Formula; Space group; System; Method; Remark; Result; lab value
Cs₂ZnCl₂Br₂; I4/mmm; -; DFT-LDA; -; volume 30 Å³/atom; -
YFe₂P₂; I4/mmm; -; r2SCAN meta-GGA; -; lowest optical phonon at the zone centre (negative if imaginary) 165.4 cm⁻¹; -
Ga₄N₂PAs; P3m1; -; r2SCAN meta-GGA; -; lowest optical phonon at the zone centre (negative if imaginary) 57.44 cm⁻¹; -
aluminium monosulfide (AlS); P6₃/mmc; at p = 6 GPa; optPBE-vdW; without LO-TO splitting; highest zone-center phonon frequency 522 cm-1; -
AlB₃N₄; P4̄m2; uniaxial strain ∥ [110]: +3%; r2SCAN meta-GGA; -; "lattice constant a 2.700 Å; lattice constant c 7.729 Å; density 3.405 g/cm³; mean distance to the nearest neighbour 1.636 Å; shortest distance from N to its first shell of neighbours 1.609 Å; longest distance from N to its first shell of neighbours 1.617 Å"; -
In2Ga3P3Bi2; R3m; -; HSE06 hybrid DFT; -; calculated band gap 0.0 eV; -
VPd₂; Immm; -2.4% strain along the [001] axis, no transverse cell relaxation; PET-MAD-S 1.6 (machine-learned potential); -; lowest optical phonon at the zone centre (negative if imaginary) 143.0 cm⁻¹; -
Ti6Zn2Al3In; I4mm; -; r2SCAN+SOC; -; density of states within about 0.4 eV of the Fermi level 0.817 states/eV per atom; -
V₂CrW₃Pt₆; C2/m; -; PET-OMat-S (machine-learned potential); not the ground state; elastic Debye temperature 369.9 K; -
MgHg₂Se₃; P6₃mc; -; GGA-PBEsol; -; volume 28 Å³/atom; -
CdInBiTe; R3m; -; r2SCAN meta-GGA; -; formation energy -0.3 eV/atom; -
Pd₂Ni; I4/mmm; -; LDA (VWN); -; "density of states within about 0.2 eV of the Fermi level 1.682 states/eV per atom; mean Fermi velocity 2.662 10⁵ m/s; spin polarisation near the Fermi level -63.17 %; largest spin moment on one atom 0.842 μB"; -
ordered Mg₀.₆Zn₀.₄O; R3̄m; +1.6% equibiaxial strain in (0001), other strain components zero; GGA-PBEsol; -; "energy relative to the unstrained cell 5.736 meV/atom; mean in-plane stress, positive in tension 6.240 GPa"; -
CdHg₂Te₃; Cmc2₁; -; HSE06 hybrid DFT; -; formation energy -0.4 eV/atom; -
ZrAl3; Pm-3m; at 12 GPa; r2SCAN+SOC; -; density of states within about 0.2 eV of the Fermi level 0.387 states/eV per atom; -
Li₃BrICl; Cc; -; r2SCAN+D3(BJ); doubtful; hole mass (harmonic mean over directions) 1.906 m_e; -
antifluorite dimagnesium silicide; -; at p = 3 GPa; GGA-PBEsol; without LO-TO splitting; highest zone-center phonon frequency 307 cm-1; Mg2Si (Fm-3m) at ambient pressure: highest zone-centre phonon 267 cm⁻¹ (at 300 K)
Nb₂Ta; C2/m; -; HSE06 hybrid DFT; -; "transverse speed of sound in a polycrystal 1.975 km/s; elastic Debye temperature 254.1 K"; -
rock-salt zinc monoxide; -; uniaxial strain ∥ [001]: +1.5%; DD-r2SCANH; -; calculated smallest direct gap 4.350 eV; unstrained ZnO (wurtzite, P63mc): band gap 3.4 eV (300 K)
MgZn₂S₃; R3m; -; HSE06 hybrid DFT; -; calculated band gap 3.7 eV; -
BeGePAs; I2₁2₁2₁; -; HSE03; -; "hole mass (harmonic mean over directions) 0.246 m_e; shear modulus (Hill average) 64.39 GPa; Young's modulus (Hill average) 153.9 GPa; highest zone-centre vibration of the computed cell 581.0 cm⁻¹; Poisson's ratio (Hill average) 0.195; longitudinal speed of sound in a polycrystal 6.369 km/s"; -
RbCsTe; P4/nmm; -; PBEsol+D3(BJ)+SOC; -; mean electron effective mass 0.27 m_e; -
Sc2Cd2C; R-3m; -; r2SCAN+D3(BJ)+SOC; -; density of states within about 0.2 eV of the Fermi level 0.533 states/eV per atom; -
KVBr₄Cl₂; I4̄m2; -; r2SCAN meta-GGA; -; volume 31 Å³/atom; -
CaCdGa₃; I4̄m2; -; GGA-PBEsol; -; volume 20 Å³/atom; -
GaAl2BN4; Pm; -; optPBE-vdW; -; mean electron effective mass 0.43 m_e; -
SnPtS₄; P3̄m1; uniaxial strain ∥ [11̄00]: +3%; rev-vdW-DF2; -; volume 21 Å³/atom; -
dicalcium diphosphate (Ca₂P₂O₇); C2/m; -; GGA-PBEsol; without LO-TO splitting; highest zone-center phonon frequency 1079 cm-1; -
Al3PSb2; P3m1; -; PET-OMat-S+D3(BJ) (machine-learned potential); without LO-TO splitting; highest zone-center phonon frequency 431 cm-1; -
Ta4CuAgAl6; C2/m; -; r2SCAN meta-GGA; without LO-TO splitting; highest zone-center phonon frequency 360 cm-1; -
Sc₂InAuO₆; P1̄; -; GGA-PBEsol; doubtful; hole mass (harmonic mean over directions) 3.321 m_e; -
Mg3Pt2Cu; P4/mmm; -; HSE06 hybrid DFT; without LO-TO splitting; highest zone-center phonon frequency 320 cm-1; -